Calculated properties

Task: estimate the r²SCAN+rVV10 result for La3Zn11 [No. 71].
Answer: average volume per atom 19 A^3/atom

Q: What does r2SCAN meta-GGA give for Li6MgNi7O16 [No. 2]?
A: The average volume per atom is 9 A^3/atom.

Q: What does r2SCAN meta-GGA give for LaCuGa2 [Cmcm]?
A: The average volume per atom is 20 A^3/atom.

Task: estimate the HSE06+D3 result for chalcopyrite CuInTe2 (ISPIN = 1).
Answer: average volume per atom 29 A^3/atom
In experiments on CuInTe2 (I-42d), the volume is 29.33 Å³/atom (diffraction).

Task: estimate the r²SCAN+rVV10 result for RaCaNi [No. 11].
Answer: average volume per atom 36 A^3/atom

Task: estimate the HSE06+D3 result for α-Bi2O3 [No. 14].
Answer: average volume per atom 16 A^3/atom
Measurements on it find a volume of 16.51 Å³/atom (diffraction).

Q: What does r²SCANh give for ScPtAl [No. 62]?
A: The average volume per atom is 17 A^3/atom.

Q: What does HSEsol give for Ca7BeTi8Te8O48 [No. 149]?
A: The average volume per atom is 12 A^3/atom.

Q: What does r2SCAN meta-GGA give for Y3GaO6 [No. 36]?
A: The average volume per atom is 13 A^3/atom.

Q: What does r2SCAN meta-GGA give for Cr3N [C2221]?
A: The average volume per atom is 11 A^3/atom.

Q: What does r2SCAN meta-GGA give for Y2IrO6 [No. 14]?
A: The average volume per atom is 13 A^3/atom.

Task: estimate the HSE06 hybrid DFT result for Ca3Al2Si3O12 [No. 230].
Answer: average volume per atom 10 A^3/atom
Experimentally, it has a volume of 10.39 Å³/atom (diffraction).

Task: estimate the r²SCAN+rVV10 result for Na2Mn2S3 [No. 15].
Answer: average volume per atom 21 A^3/atom

Task: estimate the r2SCAN meta-GGA result for Sr4Mg3Au [No. 123].
Answer: average volume per atom 34 A^3/atom

Task: estimate the r2SCAN meta-GGA result for YZrO3 [C2].
Answer: average volume per atom 14 A^3/atom

Task: estimate the r²SCAN+rVV10 result for Sc5Sb2Te2 [No. 64].
Answer: average volume per atom 23 A^3/atom

Q: What does r2SCAN meta-GGA give for Yb2Te5O13 [P-1]?
A: The average volume per atom is 15 A^3/atom.
Experiment gives it a volume of 15.00 Å³/atom (diffraction).

Task: estimate the HSE06+D3 result for Bi3InSe6 [No. 160].
Answer: average volume per atom 26 A^3/atom

Task: estimate the HSE06+D3 result for AlSiCN [No. 31].
Answer: average volume per atom 10 A^3/atom

Task: estimate the r2SCAN meta-GGA result for Nb18VGa11 [No. 5].
Answer: average volume per atom 17 A^3/atom

Task: estimate the r2SCAN meta-GGA result for Bi2Ge2Se5 [P-3m1].
Answer: average volume per atom 27 A^3/atom

Q: What does r2SCAN meta-GGA give for CuZn2GaTe4 [No. 82]?
A: The average volume per atom is 28 A^3/atom.

Task: estimate the r²SCAN+rVV10 result for Sc3C [R-3m] (no spin).
Answer: average volume per atom 20 A^3/atom

Q: What does r²SCAN+rVV10 give for cotunnite-type SnCl2 [No. 62]?
A: The average volume per atom is 26 A^3/atom.
In the lab, it shows a volume of 26.49 Å³/atom (diffraction).

Task: estimate the r2SCAN meta-GGA result for MgIr4B4 [No. 86].
Answer: average volume per atom 13 A^3/atom

Task: estimate the r²SCANh result for Hg12Cd11VO24 [C2/m].
Answer: average volume per atom 16 A^3/atom

Q: What does r2SCAN meta-GGA give for Sr2Ni2Cu15 [No. 166]?
A: The average volume per atom is 14 A^3/atom.

Q: What does r2SCAN meta-GGA give for ScTi2N2 [No. 12]?
A: The average volume per atom is 12 A^3/atom.

Q: What does r2SCAN meta-GGA give for Hf2ZrN4 [No. 122]?
A: The average volume per atom is 11 A^3/atom.

Q: What does HSE06 hybrid DFT give for ordered ZnGeAs0.5P1.5 [No. 5]?
A: The average volume per atom is 21 A^3/atom.

Q: What does r2SCAN meta-GGA give for Y6Rh2C [P21/c]?
A: The average volume per atom is 24 A^3/atom.

Task: estimate the r²SCAN+rVV10 result for zabuyelite (Li2CO3) [No. 15].
Answer: average volume per atom 9 A^3/atom
In experiments on Li2CO3 (C2/c), the volume is 9.74 Å³/atom (diffraction).